First-principles data

Formula	Space group	Case	Theory	Remark	Result	measured
Sr2Lu2Cu2Se3S3	Cm	-	OFR2	-	electron effective mass m* 0.59 m₀	-
GeSiC2	P-4m2	+2.4% biaxial strain in the (001) plane, other dimensions held	TM	-	strain energy Es 17.38 meV atom⁻¹; mean in-plane stress σ∥ (positive = tensile) 10.55 GPa	-
3R-gallium monoselenide	-	uniaxial strain ∥ [1-100]: +2%	LDA (VWN)	-	calculated Eg (direct) 0.580 eV	unstrained GaSe (R3m): band gap = 2.01 eV (295 K, photoluminescence peak)
Ag2Ga2STe3	C2, #5	at 3 GPa	HSE06 hybrid DFT	without LO-TO splitting	highest phonon wavenumber at q = 0 (without LO–TO splitting) 346 1/cm	-
intermetallic Rh4Pt	I4/m, #87	in the Rh4Ni lattice	HSE06 hybrid DFT	-	wavenumber of the lowest-lying optical phonon at the Brillouin zone centre (negative if imaginary) 182.8 1/cm	-
Zn2Ga2O5 (zinc gallium oxide)	R3m, #160	+3% biaxial (10-10) strain at constant perpendicular cell length	r2SCAN meta-GGA	-	wavenumber of the lowest-lying optical phonon at the Brillouin zone centre (negative if imaginary) 61.72 1/cm	-
RbCu3S2	C2/m	-	r2SCAN meta-GGA	-	wavenumber of the lowest-lying optical phonon at the Brillouin zone centre (negative if imaginary) 43.63 1/cm	-
In2AlGaS4 (indium aluminum gallium sulfide)	Cm, #8	-0.5% isotropic strain within the (010) plane	r2SCAN+SOC	-	calculated energy band gap 1.16 eV	-
InAl3AsBi3	R3m, #160	-	r2SCAN meta-GGA	-	cell volume per atom 31.2 Å³ per atom	-
Pb4CoCuAg2N2	I4/mmm, #139	-	DFT (PBEsol)	-	incompressibility 80 GPa	-
Pb3Si4Ge7	R3m, #160	-	DFT (PBEsol)	-	C33 109.4 GPa; C44 26.52 GPa; νH 0.280; polycrystalline longitudinal elastic wave velocity vl 4.045 km s⁻¹; polycrystalline transverse sound velocity 2.235 km s⁻¹; Debye temperature from elastic wave velocities 252.5 K	-
RuPdAs	P4/nmm	-	PET-MAD-S 1.6 (machine-learned potential)	-	ΔHf -0.24 eV per atom	-
intermetallic CoPdSn2	P-3m1, #164	-	DFT (PBEsol)	-	ΔHf -0.31 eV per atom	-
Zr2Rh6B (zirconium rhodium boride)	Fm-3m, #225	-	DFT (PBEsol)	-	intrinsic resistivity at 300 K 14.2 μΩ cm	-
Li2LaAlO4 (lithium lanthanum aluminum oxide)	I-42m, #121	-	r2SCAN meta-GGA	doubtful: two programs disagree under PBEsol	electron effective mass m* 1.03 m₀	-
KAsF4	C2, #5	+0.75% isotropic strain within the (001) plane	r2SCAN meta-GGA	without LO-TO splitting	highest phonon wavenumber at q = 0 (without LO–TO splitting) 619 1/cm	-